Simulation summary

AsSn3Te2, (110) slab, about 12 Å thick (on the ordered crystal's own axes), with Pb for the outermost Sn
functional: HSE06
theoretical band gap: 0.00 eV

BaZrO3 in I4/mcm
functional: GW (G0W0 from r2SCAN)
theoretical largest energy gap near the Fermi level: 4.755 eV
theoretical E_gap (HOMO-LUMO): 4.755 eV
observed: BaZrO3 (cubic perovskite, Pm-3m): band gap = 4.8 eV (powder, UV-visible spectroscopy)

Cu2Hf5W in Fmmm, orthorhombic
functional: MACE-MPA-0 (machine-learned potential)
volume: 18.8 Å³/atom

Al3Ga4InN8 in Pm, monoclinic, neutral point defect V(Ga) (site 4 of 4), 64-atom cell, from the pure elements
functional: PBEsol
defect formation energy: 7.72 eV

Hf3S8Te2Zr2 in P-3m1, trigonal
functional: HISS
density of states N(E) averaged over approximately EF ± 0.4 eV: 0.155 states/eV per atom

YbPtBi in F-43m, Al substituting for Pt, 1 in 16
functional: r2SCAN
remark: doubtful
substitution energy: 1.48 eV

LaMnFeSi2 in I-4m2
functional: PBEsol
E_f: -0.60 eV per atom

Ca5Se4Te in I4/m, tetragonal, (001) slab, 11.9 Å film
functional: HSE06
ionization potential: 5.28 eV

Rb2SnAs2 in Ibam, Te substituting for As, 1 in 12
functional: PBEsol
substitution energy: -0.21 eV

IrPd5 in P-6m2, hexagonal, (11-20) slab, 5.5 Å film
functional: vdW-DF3-opt2
remark: doubtful: it includes the strain energy of another functional's geometry
surface energy γ: 2.15 J m-2

BaBiBrCa in R-3m, rhombohedral, (10-11) slab, 9.0 Å film
functional: HSE06
average nearest-neighbor distance: 3.139 Å
extent of the slab's atomic coordinates along the surface normal: 7.870 Å
minimum atomic pair distance r_min: 3.077 Å

BMg2Pd6 in Fm-3m, cubic
functional: PET-OMat-S (machine-learned potential)
bulk modulus B0: 137 GPa

AgAlTe2 in I-42d
functional: HSE06
theoretical largest energy gap near the Fermi level: 2.142 eV
theoretical E_gap (HOMO-LUMO): 2.142 eV
observed: band gap = 2.3 eV

Ba2TiSnO6 in Fm-3m, Pb substituting for Ba, 1 in 8
functional: HSE06
substitution energy: 4.54 eV

I3InMn in C2/m, monoclinic, (110) slab, 8.5 Å film
functional: HSE12
remark: not the ground state
ionization potential: 6.51 eV

AuS2Tl in P4/mbm, tetragonal, point defect Sn(Tl), 1 in 8
functional: r2SCAN
cell parameter a: 7.491 Å
unit cell dimension c: 3.503 Å
doped-site bond distance d_avg, averaged over the 14 nearest neighbours: 3.406 Å
change in average atomic volume: -2.486 %